We ran HLE17 on In2B4PSb5 [P3m1, trigonal] ((0001) plane strained biaxially by -1.5%) and found that its calculated band gap is 0.00 eV.
When SnGe2C3Si2 [P1, triclinic] ((001) plane strained biaxially by +2.4%) is calculated with HSE06, the calculated smallest direct gap is 0.533 eV, the energy relative to the unstrained cell is 13.46 meV/atom and the mean in-plane stress, positive in tension is 6.176 GPa.
We ran r2SCAN on rock-salt MgTe (uniaxial strain ε = +0.5% along [001]) and found that its volume is 26.3 Å³/atom. In experiments on unstrained MgTe (P63mc), the volume is 33.00 Å³/atom (diffraction).
We ran r2SCAN on Ca2LaPt2PdGa3 [Amm2] (at 9 GPa) and found that its density of states within about 0.2 eV of the Fermi level is 0.505 states/eV per atom.